- (11-20) thallium antimony telluride surface (R-3m, #166), 6.7 Å thick film: PBE specific surface energy 0.37 J m⁻²
- eta-AuSn4 (Ccce), (110) surface, 8.5 Å film: vdW-DF vacuum work function 4.04 eV
- ε-molybdenum trioxide: PBE0@PBE calculated E_gap 4.04 eV; vs lab value: MoO3 (Pnma): band gap = 2.8 eV (powder, diffuse reflectance)
- Mo3CrN4 (P-3m1, #164): PBEsol+U electronic density of states near the Fermi level (within about 0.4 eV) 0.411 states/eV per atom